Simulation summary

| Compound | Symmetry | System | experimental value | Functional | Remark | Result |
|---|---|---|---|---|---|---|
| Al3Mo2V2 | R-3m | neutral vanadium vacancy (Vac_V), 28-atom supercell, referenced to the pure elements | - | r²SCAN | - | defect formation enthalpy ΔH_f 2.09 eV |
| InSc2C | R-3m | - | - | PBEsol | - | DOS within ~0.4 eV of E_F 0.563 states/eV per atom |
| ordered In0.2Ga0.8As (010) surface | Cm | 8.1 Å thick | - | HSE12s | - | electron affinity (EA) 3.76 eV |
| AuCaSrSi3 | Fmmm | - | - | r²SCAN | - | a 8.294 Å; cell length b 9.061 Å; c 14.34 Å |
| Cd2Zn2S3Se | Pmm2 | - | - | LDA | - | cell volume per atom 22.3 Å3/atom |
| KLaFe2O6 | P4/mmm | Zn substituting for Fe, 1 in 8 | - | PBEsol | - | ΔE_sub 0.93 eV |
| Ba2SrMnO6 | Fm-3m | - | - | PBEsol | - | magnetization M 0.10 μB per atom |
| rock-salt gallium(III) arsenide | - | - | GaAs (F-43m): volume = 22.59 Å³/atom (diffraction) | MS-B86bl | - | cell volume per atom 18.7 Å3/atom |
| Sn6Fe6Hf (10-11) surface | P6/mmm | 4.1 Å thick | - | PBEsol | not the ground state | theoretical band gap E_g 0.00 eV |
| Bi2Na | Fd-3m | lead atom occupying a bismuth lattice site (Pb_Bi), 1/16 substitution | - | r²SCAN | doubtful | DOS within ~0.4 eV of E_F 0.259 states/eV per atom |
| Ga3InAl2As2Sb4 | C2 | - | - | SevenNet-l3i5 (machine-learned potential) | - | formation enthalpy 0.02 eV/atom |
| V7Ge | I4/mmm | (100) surface, 10.5 Å film | - | r²SCAN | - | avg. NN distance r_NN 2.481 Å; film thickness t from the outermost nuclear positions 8.817 Å; shortest interatomic distance 2.404 Å |
| AlSc2N3 | I4/mmm | - | - | LDA | - | cell volume per atom 10.1 Å3/atom |
| HgCd2S2Te (100) surface | I-4m2 | 6.5 Å thick | - | vdW-DF3-opt1 | - | electron affinity (EA) 4.61 eV |
| TiHfS2Se2 | Pm | - | - | SCAN | - | DOS within ~0.4 eV of E_F 0.114 states/eV per atom |
| MoSc2O6 (001) surface | P42/mnm | 18.5 Å thick | - | PBEsol | - | γ_surf 1.32 J/m^2 |